Computed values

revPBE+D3 run on GdMnO3 in Pnma finished: volume = 11 Å³ per atom [lab value: volume = 11.59 Å³/atom (diffraction)]
HSE06+D3 run on K2Mo2O7 in P-1 finished: volume = 15 Å³ per atom [lab value: volume = 15.79 Å³/atom (diffraction)]
r2SCAN+rVV10 run on LiOH in P4/nmm finished: volume = 8 Å³ per atom [lab value: volume = 9.08 Å³/atom (diffraction)]
r2SCAN0 run on ThS in Fm-3m finished: volume = 23 Å³ per atom [lab value: volume = 22.80 Å³/atom (diffraction)]
DFT (PBE) run on InSb finished: volume = 37 Å³ per atom [lab value: volume = 33.98 Å³/atom (diffraction)]
r2SCAN+D4 run on Pb7O7BBr3 in C2/c finished: volume = 21 Å³ per atom [lab value: volume = 21.17 Å³/atom (293 K, diffraction)]
BLYP run on Au in Fm-3m finished: volume = 19 Å³ per atom [lab value: volume = 16.96 Å³/atom (diffraction)]
optB86b-vdW run on PbVO3Cl in Pnma finished: volume = 16 Å³ per atom